DFT results

ZrCoBi [F-43m], +0.75% uniaxial strain along [110] by PBEsol -> ρ_calc 10.27 g/cm^3, mean nearest-neighbor separation 2.652 Å, minimum first-shell distance around Bi 2.656 Å, first-shell Bi bond distance (max.) 2.667 Å, average transverse strain -0.220 %
CdZnS2 [P3m1], -2.4% uniaxial strain along [0001] by PBEsol -> static dielectric constant κ 9.3
barium copper sulfide (Ba2CuS3) [#174] by SevenNet-0 (machine-learned potential) -> E_f -1.23 eV/atom
Hf4PtMg [C2/m] by SevenNet-l3i5 (machine-learned potential) (remark: without LO-TO splitting) -> ω_max(Γ) 243 cm⁻¹
RhCo intermetallic [#187] by PBEsol -> density of states at the Fermi level 1.186 states/eV per atom, mean Fermi velocity ⟨vF⟩ 3.498 10⁵ m/s, spin polarization around the Fermi energy -5.62 %, maximum local spin moment 1.853 μB
Ti3SiO8 [#12], +2% biaxial strain parallel to (001) by GFN1-xTB (tight binding) -> average volume per atom 9.1 A^3/atom
PtPdNi2Ge4 [Pm], -0.75% uniaxial strain along [010] by PBEsol -> DOS within ~0.2 eV of EF 0.366 states/eV per atom, energy relative to the unstrained structure 0.271 meV atom⁻¹, stress along the uniaxial loading direction (positive for tension) -0.765 GPa
zinc-blende indium(III) phosphide, -1.5% biaxial strain parallel to (001) by LDA -> average volume per atom 24.6 A^3/atom [experiment: unstrained InP (F-43m): volume 25.03 Å³/atom (diffraction)]
NbMoN2 [P-3m1] by rSCAN -> DOS within ~0.2 eV of EF 0.387 states/eV per atom, mean Fermi velocity ⟨vF⟩ 6.203 10⁵ m/s
molybdenum chromium oxide (MoCrO6) [#38], +1.5% biaxial strain parallel to (001) by r2SCAN -> conduction-band effective mass 0.90 m_0
WMoN2 [P3m1] by MACE-MPA-0 (machine-learned potential) -> elastic constant C44 41.09 GPa
rock-salt SnS [Fm-3m] by PBEsol -> ρ_calc 5.296 g/cm^3, mean nearest-neighbor separation 2.870 Å, a 5.740 Å, mean S-site bond distance (CN = 6) 2.870 Å [experiment: a = 5.8 Å (NaCl type, 298 K); SnS (orthorhombic, Pnma): density 5.22 g/cm³ (298 K)]